First-principles data

Compound	Space group	Case	Functional	Remark	Result	measured
NbW	Cmmm	-	PW91	-	mean density of states in a window of roughly ±0.2 eV centred on E<sub>F</sub> 0.597 states/eV per atom; average band velocity magnitude at E<sub>F</sub> 7.824 10⁵ m/s	-
Zn<sub>3</sub>Cs<sub>2</sub>GeAs<sub>4</sub>	#21	-	RPBE	-	mean density of states in a window of roughly ±0.2 eV centred on E<sub>F</sub> 0.109 states/eV per atom	-
Cu<sub>2</sub>Co	#164	4 GPa	optB88-vdW	-	mean density of states in a window of roughly ±0.2 eV centred on E<sub>F</sub> 0.748 states/eV per atom; average band velocity magnitude at E<sub>F</sub> 3.990 10⁵ m/s; spin polarisation in the vicinity of the Fermi level -51.51 %; maximum site-projected spin moment 1.404 μB	-
hcp cobalt metal	-	-	DFT (PBEsol)	-	mean density of states in a window of roughly ±0.2 eV centred on E<sub>F</sub> 0.839 states/eV per atom; average band velocity magnitude at E<sub>F</sub> 3.784 10⁵ m/s; spin polarisation in the vicinity of the Fermi level -61.18 %; maximum site-projected spin moment 1.572 μB	ordered moment = 1.71 μB (powder, for Co)
CoRuAs	#129	-	DFT (PBE)	-	mean density of states in a window of roughly ±0.2 eV centred on E<sub>F</sub> 0.872 states/eV per atom; spin polarisation in the vicinity of the Fermi level -24.07 %; maximum site-projected spin moment 0.934 μB	-
AlCo<sub>2</sub>Nb	#123	-	DFT (PBE)	-	mean density of states in a window of roughly ±0.2 eV centred on E<sub>F</sub> 0.751 states/eV per atom; average band velocity magnitude at E<sub>F</sub> 3.754 10⁵ m/s	-
cubic CaRuO3	Pm-3m	-	optB88-vdW	-	mean density of states in a window of roughly ±0.2 eV centred on E<sub>F</sub> 0.504 states/eV per atom; spin polarisation in the vicinity of the Fermi level 1.87 %; maximum site-projected spin moment 1.140 μB	-
La8Te	P-62m	+3% biaxial strain in the (11-20) plane	DFT (PBEsol)	-	mean density of states in a window of roughly ±0.2 eV centred on E<sub>F</sub> 1.519 states/eV per atom; strain energy 8.817 meV per atom; average in-plane stress (tensile positive) 1.373 GPa	-
AlCu<sub>6</sub>Ge	#25	-	r2SCAN meta-GGA	-	mean density of states in a window of roughly ±0.2 eV centred on E<sub>F</sub> 0.269 states/eV per atom	-
Hg2PBr	R3m	+3% biaxial strain in the (0001) plane	PBE+D3(BJ)	-	mean density of states in a window of roughly ±0.2 eV centred on E<sub>F</sub> 0.114 states/eV per atom; strain energy 13.76 meV per atom; average in-plane stress (tensile positive) 2.339 GPa	-
Zn<sub>2</sub>Au	#139	uniaxial strain ∥ [110]: +0.75%	LAK	-	mean density of states in a window of roughly ±0.2 eV centred on E<sub>F</sub> 0.244 states/eV per atom; average band velocity magnitude at E<sub>F</sub> 12.60 10⁵ m/s	-
HfMoO4F2	Pmmm	-	DFT (PBEsol)	-	mean density of states in a window of roughly ±0.2 eV centred on E<sub>F</sub> 0.246 states/eV per atom	-
CdNaO2	P4/mmm	-	DFT (PBE)	-	mean density of states in a window of roughly ±0.2 eV centred on E<sub>F</sub> 1.047 states/eV per atom; average band velocity magnitude at E<sub>F</sub> 1.847 10⁵ m/s; G<sub>H</sub> 40.95 GPa; modulus of elasticity (Hill average) 106.7 GPa; single-crystal elastic constant C11 142.2 GPa; single-crystal elastic constant C12 86.98 GPa	-
ditantalum carbide	#162	-	DFT (PBE)	-	mean density of states in a window of roughly ±0.2 eV centred on E<sub>F</sub> 0.367 states/eV per atom	-
In<sub>3</sub>AsSb<sub>2</sub>	#139	(001)-plane biaxial strain: -1.5%	DFT (PBEsol)	doubtful: the k-mesh, or the interpolation on it, may be too coarse	mean density of states in a window of roughly ±0.2 eV centred on E<sub>F</sub> 0.574 states/eV per atom	-
Co<sub>2</sub>IrTi	#123	(110)-plane biaxial strain: +1%	DFT (PBEsol)	-	mean density of states in a window of roughly ±0.2 eV centred on E<sub>F</sub> 1.113 states/eV per atom; average band velocity magnitude at E<sub>F</sub> 2.973 10⁵ m/s; strain energy 3.703 meV per atom; average in-plane stress (tensile positive) 5.211 GPa	-